We ran HISS on a (001)-oriented surface of KGaSe$_{2}$ (potassium gallium selenide) [C2/c] (16.1 Å slab) and found that its calculated band gap is 3.81 eV.

When tetragonal rubidium hexaiodopalladate(101) surface [I4/m, #87] (d_slab = 6.3 Å) is calculated with mTASK, the calculated band gap is 1.14 eV.

Measurements on bulk Bi2Se2Te (alloy, R-3m) find a band gap of 0.25 eV (ARPES at 10-80 K). We ran LDA on an ultrathin sheet of Bi$_{2}$Se$_{2}$Te [R3m] (3-layer-thick film) (remark: doubtful: the gap is so narrow that the bands may be crossed or inverted) and found that its calculated band gap is 0.13 eV.

We ran HSE06 on a thin (10$\bar{1}$1)-oriented layer of LaZn$_{2}$As$_{2}$ (lanthanum zinc arsenide) (~10 Å thick, indexed on the ordered crystal's axes, outermost Zn replaced by Li) and found that its calculated band gap is 0.00 eV.

We ran HSE06 on a (11-20) film of HfZrBiSb (about 10 Å thick, with Pb for the outermost Bi) and found that its calculated band gap is 0.00 eV.

We ran r2SCAN+SOC on Mg2Au2Ag [P4/mbm] and found that its calculated band gap is 0.00 eV.

When a (110)-oriented surface of ordered Fe$_{2}$Ga$_{0.5}$Al$_{2.5}$ [P4/mmm] (6.2 Å slab) is calculated with HSE06, the calculated band gap is 0.00 eV.

We ran HISS on a (001)-oriented surface of NaAlSe$_{2}$ (sodium aluminum selenide) [C2/m] (5.6 Å slab) and found that its calculated band gap is 3.63 eV.